DFT results

compound, symmetry, case, method, volume [Å³/atom], experiment
Al₅P₄As, Imm2, -, GFN1-xTB (tight binding), 21.5, -
AuCuGa2O4, P-6m2, at 3 GPa, r2SCAN, 11.3, -
SnSi₂ (tin silicide), I-4m2, +0.8% equibiaxial strain in (110), LDA, 24.1, -
Ga₃AlP₃As, R3m, -, PBEsol, 20.8, -
Na4CuPdF8, P-1, -, r2SCAN, 12.5, -
rutile MgF₂, P4₂/mnm, +1.5% equibiaxial strain in (001), PBE, 11.5, unstrained MgF2 (P42/mnm): volume 10.88 Å³/atom (diffraction)
hcp Pd, P6₃/mmc, -1% equibiaxial strain in (10-10), EAM (force field), 14.7, unstrained Pd (Fm-3m): volume 14.71 Å³/atom (diffraction)
intermetallic Re₂Cr, P-3m1, -, PBE, 14.1, -
TaNbP₂ (tantalum niobium phosphide), Pc, "Pc ordering, 38% unlike pairs", PBEsol, 15.5, -
intermetallic Y₃Pd₄, R-3, -, PBEsol, 19.9, -
GeSi7, Cm, -, PBEsol, 20.4, -
MgZnO₂ (magnesium zinc oxide), Pmmn, uniaxial [001] strain of +2.4%, PET-OMAD-S (machine-learned potential), 9.7, -
Sn₂GeSi₅, Cm, uniaxial [100] strain of +1%, PBE, 24.6, -
Nb₂TiTaO₈ (niobium titanium tantalum oxide), Pmmm, -, PBEsol, 11.4, -
intermetallic Ti₂TaWCo₈, R3m, +1% equibiaxial strain in (0001), PBE, 12.4, -
MnFe₂PdB₂ (manganese iron palladium boride), Cmm2, -, PBEsol, 9.5, -
Cs₂OsCl₃Br₃, Fmm2, -, MACE-MPA-0 (machine-learned potential), 35.7, -
YAg₃B (yttrium silver boride), Pm-3m, -, LDA, 16.9, -
W4SeS7, Cm, -3.6% biaxial strain in the (100) plane, PET-OMat-S+D3(BJ) (machine-learned potential), 17.0, -
Ta, Fm-3m, -, PBEsol, 18.2, Ta (P-421m): volume 18.34 Å³/atom (diffraction)
Hf₄AlC₃ (hafnium aluminum carbide), P6₃/mmc, -, PBE, 14.7, -
L10 PtZn, -, -1.2% equibiaxial strain in (001), PBE, 14.5, unstrained PtZn (P4/mmm): volume 14.40 Å³/atom (diffraction)
SnSi3, P3m1, -, r2SCAN, 23.6, -
Li₂CrTe₂ (lithium chromium telluride), P-4m2, -, PET-OMat-S (machine-learned potential), 26.6, -
BaH₂ (barium hydride), Fm-3m, -, PBE, 21.1, BaH2 (Pnma): volume 18.54 Å³/atom (diffraction)
VS₂ (vanadium sulfide), Pnnm, -, MACE-MPA-0 (machine-learned potential), 16.1, -
HMnO₂, P2₁/c, -, LDA, 6.8, HMnO2 (Pnma): volume 8.72 Å³/atom (diffraction)
ScGaN₂ (scandium gallium nitride), I4₁/amd, -, PET-OMAD-S (machine-learned potential), 10.4, -
intermetallic CuRuRhNi, F-43m, -, PBEsol, 12.4, -
CdHgSSe, R3m, -, PET-MAD-S 1.6 (machine-learned potential), 27.5, -
cubic perovskite BaIrO₃, -, -, CHGNet 0.3.0 (machine-learned potential), 13.6, volume 13.79 Å³/atom (diffraction)
BiAsSeTe₂, R3m, -, PET-MAD-S 1.6+D3(BJ) (machine-learned potential), 29.6, -